compound; symmetry; case; method; remark; result; experiment
CdZnSnO₄; Imma; ε_biax = -1.6% in the (010) plane; PBEsol; -; volume 12.6 Å³/atom; -
ordered Sc₀.₅Al₀.₅N; P4/mmm; -; r2SCAN; -; bulk modulus 232 GPa; -
tungsten(VI) sulfide; P4/nmm; -; PBEsol; doubtful; lowest optical phonon at the zone centre (negative if imaginary) -94.09 cm⁻¹; -
κ-Fe₃AlC; Pm3̄m; -; PBE+D2; -; net magnetic moment 0.61 μB/atom; -
γ-titanium monohydride; P4₂/mmc; ε_biax = +1.5% in the (001) plane; LDA (VWN); -; "density of states within about 0.2 eV of the Fermi level 0.631 states/eV per atom; mean Fermi velocity 2.394 10⁵ m/s"; -
PdAuAgBi; R3̄m; 5 GPa; PET-MAD-S 1.6 (machine-learned potential); -; volume 18.5 Å³/atom; -
Fe₂CoNi₂; I4mm; -; MEAM (force field); -; bulk modulus 188 GPa; -
W₃VS₄Te₄; Pm; -; r2SCAN; doubtful: it includes the strain energy of another functional's geometry; formation energy -0.49 eV/atom; -
NaAgSe; Pmmm; at 15 GPa; WC; -; density of states within about 0.2 eV of the Fermi level 0.267 states/eV per atom; -
GeSi3; P3m1; -; PET-OMat-S (machine-learned potential); -; "shear modulus (Hill average) 56.31 GPa; Young's modulus (Hill average) 135.8 GPa; elastic constant C11 156.5 GPa; elastic constant C12 43.55 GPa; elastic constant C13 28.08 GPa; elastic constant C33 181.6 GPa"; -
rock-salt VN; Fm-3m; -; TPSS; -; volume 8.7 Å³/atom; volume = 8.77 Å³/atom (diffraction)
MgNiCr₃O₈; P2₁; -; PBE+U; -; "lattice constant a 5.037 Å; lattice constant b 9.402 Å; lattice constant c 5.878 Å; β of the conventional cell 90.10 °"; -
ordered Hf₀.₅Ti₀.₅O₂; P4̄m2; -; PBE; -; formation energy -3.21 eV/atom; HfTiO4 (orthorhombic alpha-PbO2 type, disordered, Pbcn): formation enthalpy = -2034 kJ/mol, or -3.513 eV/atom (powder, 298 K, oxide-melt solution calorimetry with tabulated oxide enthalpies)
Li₃In; Fm3̄m; -; PET-OMat-S (machine-learned potential); -; lowest optical phonon at the zone centre (negative if imaginary) 195.7 cm⁻¹; -
MgZn₂HgSe₄; Pmm2; ε_biax = -1% in the (001) plane; PBE; without LO-TO splitting; highest zone-center phonon frequency 298 cm-1; -
Sr2CrTiO6; Fm-3m; -; LDA; -; net magnetic moment 0.20 μB/atom; -
spherocobaltite (cobaltous carbonate); -; under uniaxial strain of +3% in the [0001] direction, other dimensions fixed; r2SCAN; -; net magnetic moment 0.00 μB/atom; -
WSSe; P3m1; -; PET-OMAD-S+D3(BJ) (machine-learned potential); -; formation energy -0.79 eV/atom; -
CaMgF₄; Cmc2₁; -; PBE; -; volume 12.9 Å³/atom; -
copper monoiodide; P3m1; ε_biax = -1% in the (0001) plane; MACE-MPA-0+D3(BJ) (machine-learned potential); -; "energy relative to the unstrained cell 1.244 meV/atom; mean in-plane stress, positive in tension -0.811 GPa"; -
LaYAl₂O₆; P3̄m1; -; HSE06@PBE; -; calculated smallest direct gap 5.287 eV; -
ordered GaAs₀.₅Sb₀.₅; P3m1; ε_biax = +3% in the (0001) plane; PBE; -; strain normal to the (0001) plane -1.077 %; -
titanium(IV) oxide-II; Pbcn; -; PBEsol; -; static dielectric constant 65.9; TiO2 (rutile, P42/mnm): static permittivity = 96 (293 K, 1 kHz to 100 MHz)
body-centered cubic elemental ruthenium; -; -; PBE; -; "density of states within about 0.2 eV of the Fermi level 2.013 states/eV per atom; mean Fermi velocity 3.594 10⁵ m/s"; -